ordered Hf0.5Zr0.5Se in P-6m2 | r2SCAN+rVV10 | volume 20 Å³/atom
KErO2 in R-3m | DFT (r2SCAN) | volume 16 Å³/atom [measured: volume = 15.78 Å³/atom (diffraction)]
SrAl2O(BO3)2 in P-6 | DFT (r2SCAN) | volume 14 Å³/atom [measured: SrAl2O(BO3)2 (R32): volume = 13.84 Å³/atom (diffraction)]
HoGa2 in P6/mmm | DFT (r2SCAN) | volume 20 Å³/atom [measured: volume = 20.51 Å³/atom (diffraction)]